DFT results

At the r2SCAN level, Nb2W5Co6 [R3m] shows a bulk modulus B0 of 292 GPa.
According to PBE, TiTaAlB6 [P-6m2] has a bulk modulus B0 of 253 GPa.
At the r2SCAN level, NbVMo2B4 [Amm2] shows a bulk modulus B0 of 301 GPa.
At the r2SCAN level, KGdPt4 [F-43m] shows a bulk modulus B0 of 147 GPa.
At the r²SCAN+rVV10 level, TlWF6 [R-3] shows a bulk modulus B0 of 26 GPa.
According to r2SCAN, Ba3SrTa2O9 [P321] has a bulk modulus B0 of 109 GPa.
At the PBE level, RbLiS [P4/nmm] shows a bulk modulus B0 of 24 GPa.
According to r2SCAN, Eu3Be2Si4 [P-62m] has a bulk modulus B0 of 69 GPa.
According to r²SCAN+rVV10, MgHg2Se3 [Imm2] has a bulk modulus B0 of 52 GPa.
At the r²SCAN+rVV10 level, TlAgSnTe4 [I-4] shows a bulk modulus B0 of 29 GPa.
According to PBE, TaFeB [P-62m] has a bulk modulus B0 of 273 GPa.
At the r2SCAN level, BaCdSb2 [I4/mmm] (spin-paired calculation) shows a bulk modulus B0 of 38 GPa.
At the r²SCAN+rVV10 level, Pb2(BO3)Br [P321] shows a bulk modulus B0 of 36 GPa.
According to r2SCAN, LiWN2 [P63/mmc] has a bulk modulus B0 of 181 GPa.
According to r2SCAN, cubic CsSnCl3 [Pm-3m] has a bulk modulus B0 of 26 GPa.
At the r²SCAN+rVV10 level, PbSbO2Cl [Cmcm] shows a bulk modulus B0 of 62 GPa.
At the r²SCAN+rVV10 level, K2CuZnSb2 [P-6m2] shows a bulk modulus B0 of 32 GPa.
According to r2SCAN, Zr7Ni2Te2 [Imm2] has a bulk modulus B0 of 110 GPa.
At the r2SCAN level, WO2 [Pbcn] shows a bulk modulus B0 of 289 GPa.
At the r2SCAN level, CdBeTe2 [Pna2_1] shows a bulk modulus B0 of 49 GPa.
At the PBE level, B-Nb2O5 [C2/c] shows a bulk modulus B0 of 110 GPa.
At the r²SCAN+rVV10 level, Zn2NI [Pnma] shows a bulk modulus B0 of 68 GPa.
According to r2SCAN, BAs [R3m] has a bulk modulus B0 of 141 GPa. As measured, BAs (zinc blende, F-43m) has a bulk modulus of 148 GPa.
According to PBE, NdPt [Cmcm] has a bulk modulus B0 of 93 GPa.
According to r²SCAN+rVV10, Rb2NiF6 [Fm-3m] has a bulk modulus B0 of 26 GPa.
According to r2SCAN, LuNi2 [Imma] has a bulk modulus B0 of 104 GPa.
At the r2SCAN level, LiYGa4 [P-6m2] shows a bulk modulus B0 of 68 GPa.
At the r2SCAN level, EuPd2Si2 [I4/mmm] shows a bulk modulus B0 of 115 GPa.
According to r2SCAN, LiIrGe4 [I4/mcm] has a bulk modulus B0 of 101 GPa.
At the r2SCAN level, Nb2FeB2 [P4/mbm] shows a bulk modulus B0 of 247 GPa.
At the r2SCAN level, Chevrel-phase GdMo6S8 shows a bulk modulus B0 of 93 GPa.
At the r2SCAN level, W3MnB4 [Amm2] shows a bulk modulus B0 of 311 GPa.